Computed values

Sn4PbSi3 [Pmm2] by PET-OMat-S (machine-learned potential) → formation energy per atom 0.20 eV atom⁻¹
monoclinic ordered W0.75Mo0.25Si2 [P2/m, monoclinic] by PBEsol → formation energy per atom -0.49 eV atom⁻¹
orthorhombic K6NaCrAs4 (potassium sodium chromium arsenide) [Pmn21, orthorhombic] by PBE → lattice parameter along the a axis 10.46 Å, unit-cell parameter b 9.237 Å, unit-cell parameter c 7.951 Å
tetragonal Co8GeN [P-42m, tetragonal] by PBE+D2 → DOS within ~0.2 eV of E_F 1.040 states/eV per atom, spin polarization near E_F -35.82 %, largest local spin magnetic moment μ_spin 1.323 μ_B
SiSn [R3m] by PET-OMat-S (machine-learned potential) → average volume per atom 27.9 Å³/atom
cubic ordered Mg0.75Zn0.25O [Pm-3m, cubic], +2% (001) biaxial strain, out-of-plane dimension fixed by GW (G0W0@PBE) → calculated E_gap 3.88 eV
tetragonal CaCu2Si2 (calcium copper silicide) [I4/mmm, tetragonal], pressurized to 6 GPa by LDA → lowest Γ-point phonon frequency excluding acoustic modes (imaginary reported as negative) 117.5 cm⁻¹
tetragonal Ca2Cu6P5 (calcium copper phosphide) [I4/mmm, tetragonal] by PBE → DOS within ~0.4 eV of E_F 0.208 states/eV per atom
trigonal ordered ZrS1.5Te0.5 [P3m1, trigonal], -1.5% biaxial strain parallel to (0001) by PBE+D3(BJ) → average volume per atom 22.8 Å³/atom
monoclinic ordered Cd0.25Zn0.75O [Pm, monoclinic] by PBEsol → calculated minimum vertical band gap 0.248 eV; vs expt.: Cd0.25Zn0.75O (alloy, P63mc): band gap = 2.46 eV (film, near-band-edge luminescence)
CdNiO2 [R-3m] by PET-OMat-S (machine-learned potential) → G_VRH 64.47 GPa, VRH-averaged elastic modulus E 170.1 GPa, elastic constant C11 248.4 GPa, elastic constant C12 114.5 GPa, elastic constant C13 106.9 GPa, elastic constant C33 255.7 GPa
orthorhombic AlB3N4 [Imm2, orthorhombic], pressurized to 4.5 GPa by GFN1-xTB (tight binding) (remark: doubtful) → direction-averaged hole mass m_h (harmonic mean) 2.493 m0
inverse perovskite AlTi3N, +3% [110] uniaxial strain, lateral dimensions fixed by PBEsol → lowest Γ-point phonon frequency excluding acoustic modes (imaginary reported as negative) 171.8 cm⁻¹
marcasite iron disulphide [Pnnm, orthorhombic] by PBE (remark: doubtful) → ε(0) 26.1; vs expt.: FeS2 (Pa-3): static permittivity = 24.11
Na3BrI2 [P-3m1], +1% biaxial strain in the (0001) plane by PBEsol → calculated E_gap 3.37 eV
tetragonal ordered InP0.25Sb0.75 [P-4m2, tetragonal] by PBEsol → average volume per atom 32.1 Å³/atom
wurtzite zinc(II) sulfide, +1.5% biaxial strain parallel to (10-10) by PBEsol → lowest Γ-point phonon frequency excluding acoustic modes (imaginary reported as negative) 72.08 cm⁻¹, mean electronic dielectric constant ε_∞ 6.010, n_avg (long-wavelength limit, mean over directions) 2.451; vs expt.: unstrained ZnS (cubic, F-43m): electronic permittivity = 5.1 (298 K); unstrained ZnS (β, F-43m): refractive index = 2.36 (single crystal, at 600 nm)
trigonal Ga3In9Se6TeS5 [P31m, trigonal], -1% biaxial strain parallel to (0001) by PBEsol+D3(BJ) → conduction-band effective mass 0.11 m0
SrMnBi2 [I-4m2], +2.25% uniaxial strain along [110] by MACE-MPA-0 (machine-learned potential) → average volume per atom 30.7 Å³/atom; vs expt.: unstrained SrMnBi2 (I4/mmm): volume = 30.32 Å³/atom (diffraction)
trigonal In2CrO6 (indium chromium oxide) [P-31m, trigonal], uniaxial strain ε = +3% along [0001] by PBEsol0 → calculated E_gap 2.07 eV
rhombohedral BST50 (BaSrTi2O6) [R3m, rhombohedral] by r²SCAN → average volume per atom 12.5 Å³/atom
monoclinic manganese dibromide (MnBr2) [C2/m, monoclinic] by r2SCAN+rVV10 → average volume per atom 26.5 Å³/atom
HfSnSe4 [P-3m1], +1.6% biaxial strain in the (0001) plane by optB88-vdW (remark: doubtful: the gap is so narrow that the bands may be inverted) → direction-averaged hole mass m_h (harmonic mean) 0.460 m0
zinc-blende GaSb [F-43m], +1.5% biaxial strain in the (001) plane by vdW-DF2 → strain energy per atom 2.596 meV/atom, average in-plane stress (tensile positive) 0.814 GPa
B2 CuPd [Pm-3m], -2% biaxial strain in the (001) plane by MEAM (force field) → lowest Γ-point phonon frequency excluding acoustic modes (imaginary reported as negative) 170.7 cm⁻¹
trigonal Al2Ga4P3As3 [P3m1, trigonal] by r²SCAN → conduction-band effective mass 0.15 m0
orthorhombic Ti2NbVO8 (titanium niobium vanadium oxide) [Pmmm, orthorhombic], +2% biaxial strain parallel to (100) by PBEsol → lattice parameter along the a axis 2.906 Å, unit-cell parameter b 6.663 Å, unit-cell parameter c 6.728 Å, mass density 4.685 g cm⁻³, mean nearest-neighbor separation 1.965 Å, shortest O–neighbor distance in the first coordination shell 1.948 Å
trigonal TiSiC2 [P3m1, trigonal] by SevenNet-l3i5 (machine-learned potential) → bulk modulus 157 GPa
hexagonal ordered Ba0.5Sr0.5Au5 [P6/mmm, hexagonal], uniaxial strain ε = -0.8% along [0001] by PBEsol → mass density 14.48 g cm⁻³, avg. transverse strain ε_T 0.324 %
beta-tridymite silicon dioxide [P63/mmc, hexagonal], uniaxial strain ε = +0.8% along [0001] by PET-OMAD-S (machine-learned potential) → lowest Γ-point phonon frequency excluding acoustic modes (imaginary reported as negative) -84.32 cm⁻¹
delta-TaN [Fm-3m] by LAK → DOS within ~0.2 eV of E_F 0.406 states/eV per atom
orthorhombic PdNiSi2 (palladium nickel silicide) [Pmn21, orthorhombic] by SevenNet-0 (machine-learned potential) (remark: doubtful: it relaxed to a cell whose proportions differ from the given one's by over 8%) → average volume per atom 13.5 Å³/atom